Computed values

tetragonal MgPd4 in I4/m | DFT-r2SCAN | Im ε_inter at ħω = 0.5 eV 71 | Im ε_inter at ħω = 0.75 eV 57 | Im ε_inter at ħω = 1 eV 59 | Im ε_inter at ħω = 1.25 eV 44 | Im ε_inter at ħω = 1.5 eV 30 | Im ε_inter at ħω = 2 eV 20
monoclinic C2H10Cl2N2 in P21/c | r2SCAN+rVV10 | energy above the ground-state hull 80 meV/atom | cohesion energy 3.68 eV atom⁻¹ | mass per unit volume 1.51 g/cm^3
KCaTiBr6 in C2/c | r2SCAN+U+rVV10 | me* (DOS) 7.9 m₀ | conduction-band effective DOS at room temperature 5.6e+20 cm⁻³ | gap to the next-higher conduction band in the same spin channel 0.00 eV | separation between the spin-up and spin-down conduction band minima 0.67 eV | effective hole mass 9.4 m₀ | valence band DOS mass 4.3 m₀
TlBa2CuO5 in P4/mmm | DFT-r2SCAN | volume per atom 15.3 Å³/atom; vs observed: volume 15.71 Å³/atom (diffraction)